Computed values

Calculations on monoclinic MgCd2Zn2O5 (magnesium cadmium zinc oxide) [Cm, No. 8] with r²SCAN yield an atomic volume of 13.5 Å^3/atom. Calculations on Ga2TeSe [Ima2] with r²SCAN yield an atomic volume of 26.6 Å^3/atom. With PET-MAD-S 1.6 (machine-learned potential), we obtain for Ti4AgAl5 [P4/mmm] (+2.4% uniaxial strain along [001]) an atomic volume of 16.2 Å^3/atom. With MACE-MPA-0 (machine-learned potential), we obtain for rhombohedral Ti2FeN (titanium iron nitride) [R-3m, No. 166] (remark: doubtful: it relaxed to a cell whose proportions differ from the given one's by over 8%) an atomic volume of 11.6 Å^3/atom. With PBEsol, we obtain for Nb3Si2 [P4/mbm] an atomic volume of 15.6 Å^3/atom. With LDA, we obtain for wurtzite ZnTe [P63mc, No. 186] ([11-20] axis strained uniaxially by +2%) an atomic volume of 28.1 Å^3/atom. As measured, unstrained ZnTe (P63mc) has a volume of 27.59 Å³/atom (diffraction). With HSE06, we obtain for trigonal MgCd2HgSe4 (magnesium cadmium mercury selenide) [P3m1, No. 156] an atomic volume of 28.5 Å^3/atom. With r2SCAN+D3(BJ), we obtain for Ta3SBr7 [Cm] (-3% uniaxial strain along [010]) an atomic volume of 24.6 Å^3/atom. With PBEsol, we obtain for hexagonal Ag2UF6 (silver uranium fluoride) [P-62m, No. 189] an atomic volume of 13.7 Å^3/atom. With PET-OMat-S (machine-learned potential), we obtain for orthorhombic Ba2AlP2 (barium aluminum phosphide) [Cmc21, No. 36] an atomic volume of 30.9 Å^3/atom. Calculations on tetragonal Mg-Ta-Ni-Pd compound Mg4Ta2Ni3Pd3 [P4/mmm, No. 123] with r²SCAN yield an atomic volume of 14.8 Å^3/atom. With PBEsol, we obtain for monoclinic Al-Mo compound Al2Mo5 [C2/m, No. 12] an atomic volume of 15.2 Å^3/atom.